Simulation summary

O4TaTi in Pmn21, #31; SCAN; total magnetic moment per atom: 0.09 μB per atom
GaAl5As6 in P3m1; DFT-r2SCAN; calculated minimum direct band gap: 1.782 eV
Zr2N2S in P-3m1, -1.2% biaxial strain in the (11-20) plane; PET-OMat-S+D3(BJ) (machine-learned potential) (remark: without LO-TO splitting); highest-frequency Γ mode without LO–TO splitting: 597 1/cm
GeSi in P3m1, #156, (0001) biaxial strain, ε_∥ = +3.6%, ε_⊥ = 0; Tersoff (force field) (remark: without LO-TO splitting); highest-frequency Γ mode without LO–TO splitting: 448 1/cm; vs lab value: Si0.5Ge0.5 (diamond-type random alloy, Fd-3m): highest zone-centre phonon = 490 cm⁻¹ (film, 300 K, Raman scattering)
MgO4Zn3 in P3m1, #156, -2.4% (0001) biaxial strain; DFT-PBE (remark: doubtful); total (electronic + ionic) dielectric constant: 8.6
Ti in Im-3m; PET-OMAD-S (machine-learned potential); V/N: 16.5 A^3/atom; vs lab value: volume = 17.68 Å³/atom (298 K, diffraction)
GaInS2 in R3m, #160; PBE+D3(BJ); V/N: 23.7 A^3/atom
CoMnNiPt in Pmmm, #47, -0.75% (100) biaxial strain; DFT-PBEsol (remark: doubtful); total magnetic moment per atom: 1.08 μB per atom
CuF2 in Pbca, #61, uniaxial [100] strain of -0.5%; HSEsol; calculated minimum direct band gap: 4.829 eV; largest single-site spin moment (m_max): 0.806 μB; vs lab value: unstrained CuF2 (monoclinic distorted rutile, P21/c): ordered moment = 0.75 μB (for Cu, neutron powder diffraction)
Al5Co3 in Im-3m; DFT (LDA); total magnetic moment per atom: 0.00 μB per atom
ε-LiO5V2; DFT-PBE; total magnetic moment per atom: 0.12 μB per atom
Br6Ge2Mg in P-3m1, #164, cell parameters taken from CdGe2Br6; rVV10; average nearest-neighbor distance ⟨d_NN⟩: 2.828 Å; average of the 6 shortest interatomic distances from the Mg site: 2.755 Å
full-Heusler MnNi2Sn, -0.75% (111) biaxial strain; MACE-MPA-0 (machine-learned potential); total energy per atom referenced to zero strain: 1.498 meV per atom; average in-plane stress (tensile positive): -2.323 GPa
Al4NPAs2 in I-4; MACE-MPA-0+D3(BJ) (machine-learned potential); elastic stiffness c44: 56.46 GPa; ν (Hill average): 0.338; empirical Vickers hardness estimate: 5.971 GPa; longitudinal wave velocity of the polycrystalline aggregate: 6.837 km s⁻¹; transverse sound velocity v_t of the polycrystalline aggregate: 3.383 km s⁻¹; Debye temperature derived from elastic moduli: 429.9 K
S2V, two-dimensional (2D) nanosheet, -1.5% uniaxial strain along the shortest lattice vector; DFT-PBE; electron affinity (EA): 5.84 eV
MgAl2S2Se2 in R-3m; MACE-MPA-0+D3(BJ) (machine-learned potential); V/N: 22.2 A^3/atom
ScCu2AlO4 in P-3m1; DFT-PBE; calculated bandgap: 1.66 eV
NbO8TiV2 in Pm, #6, uniaxial [001] strain of +3%; PBE+U; density of states N(E) averaged over approximately E_F ± 0.4 eV: 0.147 states/eV per atom; degree of spin polarisation around E_F: 61.07 %; largest single-site spin moment (m_max): 1.432 μB
N8Si3Ti3 in R3, #146; PET-OMat-S (machine-learned potential); softest optical mode frequency at q = 0 (negative if unstable): 122.0 1/cm
HfO8Ti3 in Immm, #71, uniaxial [010] strain of +0.75%; DFT-PBE; V/N: 11.3 A^3/atom
Mo3N4Nb in P-6m2, #187, P-6m2 ordered phase, 12% dissimilar pairs; MACE-MPA-0 (machine-learned potential); transverse sound velocity v_t of the polycrystalline aggregate: 4.588 km s⁻¹; Debye temperature derived from elastic moduli: 702.0 K
AlInSe3 in Cm, #8; DFT-PBEsol; V/N: 24.0 A^3/atom
huntite-type B4O12Sc3Y; MACE-MPA-0+D3(BJ) (machine-learned potential); V/N: 10.9 A^3/atom
Br2MoN2W in P-6m2, #187; DFT-r2SCAN; density of states N(E) averaged over approximately E_F ± 0.2 eV: 0.734 states/eV per atom